{"formula": "thorium oxyselenide", "sg": "P4/nmm", "case": "on the r2SCAN structure", "measured": "band gap = 1.65 eV (single crystal, single-crystal optical absorption)", "xc": "G₀W₀@r2SCAN", "calculated bandgap energy [eV]": 1.97}
{"formula": "IrPt8", "sg": "I4/mmm", "xc": "r2SCAN", "A^U": 0.21}
{"formula": "Mg2SiO4", "sg": "Cmc21", "case": "Al on Mg's site, site 4a at 0 0.36 0.17, in the growth that favours it most", "xc": "r2SCAN with HSE06 band edges", "remark": "further charges may be stable", "formation energy (EF = Eg/2) [eV]": -0.13}
{"formula": "Y2SnTe4", "sg": "C2/m", "xc": "r2SCAN+rVV10 and r2SCAN", "polaron mass for holes [m₀]": 0.85}
{"formula": "a-Te81In19", "xc": "r2SCAN with HSE06's shift", "calculated Tauc bandgap Eg [eV]": 0.841, "n at 1550 nm": 4.035}
{"formula": "Na4PbGe2S6", "sg": "C2", "xc": "r2SCAN", "rms displacement of Ge along the a axis at 298 K [Å]": 0.097, "b-axis RMS displacement of Ge at 298 K [Å]": 0.097, "u_rms,∥c(Ge, 298 K) [Å]": 0.096, "rms displacement of S along the a axis at 298 K [Å]": 0.114, "b-axis RMS displacement of S at 298 K [Å]": 0.115, "u_rms,∥c(S, 298 K) [Å]": 0.118}
{"formula": "Na2CaHgSb2", "sg": "Pmc21", "xc": "r2SCAN+rVV10", "size of the Hg NMR quadrupolar coupling CQ [MHz]": 125, "highest nuclear quadrupole resonance frequency of mercury [MHz]": 67.9}
{"formula": "LaAu2ZnSi", "sg": "I-4m2", "case": "197Au Mössbauer spectrum", "xc": "r2SCAN", "Au quadrupole splitting [mm/s]": 1.44, "electric field gradient (EFG) Vzz at gold nuclei [×10²¹ V/m²]": 12.5, "ηQ(Au)": 0.73}
{"formula": "CaLa2Ir9", "sg": "R-3m", "xc": "r2SCAN", "size of the La NMR quadrupolar coupling CQ [MHz]": 6.34, "highest nuclear quadrupole resonance frequency of lanthanum [MHz]": 1.36}
{"formula": "KAu2O4", "sg": "I41/a", "xc": "r2SCAN", "size of the Au NMR quadrupolar coupling CQ [MHz]": 214, "highest nuclear quadrupole resonance frequency of gold [MHz]": 109}
{"formula": "CuNb3O8", "sg": "P21/c", "case": "Dy on Cu's site", "xc": "HSE06", "remark": "further charges may be stable; 4f levels left out", "trap level Et − Ev (2+/+) [eV]": 1.31, "trap depth Ec − Et (2+/+) [eV]": 0.47}
{"formula": "Ba4IrAuI2", "sg": "P2/m", "xc": "r2SCAN+rVV10", "electric field gradient (EFG) Vzz at iridium nuclei [×10²¹ V/m²]": -6.60, "ηQ(Ir)": 0.27, "size of the Ir NMR quadrupolar coupling CQ [MHz]": 130, "highest nuclear quadrupole resonance frequency of iridium [MHz]": 65.9, "electric field gradient (EFG) Vzz at gold nuclei [×10²¹ V/m²]": 12.0, "ηQ(Au)": 0.78}